Simulation summary

Within r2SCAN meta-GGA, In2WO3 in P-1 is found to have a formation energy per atom of -1.54 eV/atom.
La3 Ta2 Zr5 in Pm, no. 6 was studied in r2SCAN meta-GGA, where its formation energy per atom equals 0.04 eV/atom.
Within r2SCAN meta-GGA, YFe5P3 in Pnma is found to have a formation energy per atom of -0.62 eV/atom.
Within r²SCAN+rVV10, La1 O6 Y3 in P1, no. 1 (spin polarization neglected) is found to have a formation energy per atom of -3.74 eV/atom.
Within r2SCAN meta-GGA, O7 Sr1 Te2 Zn2 in C2, no. 5 is found to have a formation energy per atom of -1.63 eV/atom.
B1 Ni7 in Cmcm, no. 63 was studied in r2SCAN meta-GGA, where its formation energy per atom equals -0.06 eV/atom.
Within r2SCAN meta-GGA, Mg1 Mo1 O6 Pt1 in P42nm, no. 102 is found to have a formation energy per atom of -1.79 eV/atom.
Within optB86b-vdW, Zn2ScAlSe5 in R3m is found to have a formation energy per atom of -0.96 eV/atom.
Experimentally, TiMn2 (P63/mmc) has a formation enthalpy of -86.75 kJ/mol (298 K, drop calorimetry). TiMn2 in Fd-3m (no spin) was studied in r2SCAN meta-GGA, where its formation energy per atom equals 0.04 eV/atom.
As measured, LaCoO3 (R-3c) has a formation enthalpy of -1232 kJ/mol, or -2.554 eV/atom (powder, 298.15 K, acid solution calorimetry). Within r²SCANh, lanthanum cobaltite in P-1, no. 2 is found to have a formation energy per atom of -2.62 eV/atom.
Fe1 Ni5 Te4 in Pc, no. 7 was studied in r2SCAN meta-GGA, where its formation energy per atom equals 0.01 eV/atom.
Hf1 Ni3 O5 in Pmn21, no. 31 was studied in r²SCAN+U, where its formation energy per atom equals -1.87 eV/atom.
Within r2SCAN meta-GGA, CaNb6Ga in P4/nmm is found to have a formation energy per atom of -0.10 eV/atom.
Within r2SCAN meta-GGA, CaBi2ZrS6 in C2 is found to have a formation energy per atom of -1.22 eV/atom.
Within r2SCAN meta-GGA, Nb1 O2 Tl1 Y1 in I4/mmm, no. 139 is found to have a formation energy per atom of -2.16 eV/atom.
Within r2SCAN meta-GGA, Li5 N1 in Pmmm, no. 47 is found to have a formation energy per atom of -0.29 eV/atom.
Al1 Cu2 Fe1 O5 in P2/c, no. 13 was studied in r²SCAN+U, where its formation energy per atom equals -1.75 eV/atom.
Experimentally, InSe (R3m) has a formation enthalpy of -118 kJ/mol (powder, 298 K, standard enthalpy from Barin's thermochemical tables). Within r²SCAN+rVV10, indium monoselenide in C2/c, no. 15 is found to have a formation energy per atom of -0.53 eV/atom.
Ba1 Bi1 Cu1 F7 in Pc, no. 7 was studied in r2SCAN meta-GGA, where its formation energy per atom equals -2.85 eV/atom.
Ba4 Bi4 Cu1 In1 in P-1, no. 2 was studied in r2SCAN meta-GGA, where its formation energy per atom equals -0.88 eV/atom.
SrTcO3 in C2/c was studied in r2SCAN meta-GGA, where its formation energy per atom equals -2.40 eV/atom.
Fe6 N1 Pd2 in Fm-3m, no. 225 was studied in r2SCAN meta-GGA, where its formation energy per atom equals -0.04 eV/atom.
Within r2SCAN meta-GGA, Ba1 Cu1 O3 Y1 in Cmce, no. 64 is found to have a formation energy per atom of -2.68 eV/atom.
Cd1 Mg1 Si1 in P2/m, no. 10 was studied in r2SCAN meta-GGA, where its formation energy per atom equals -0.02 eV/atom.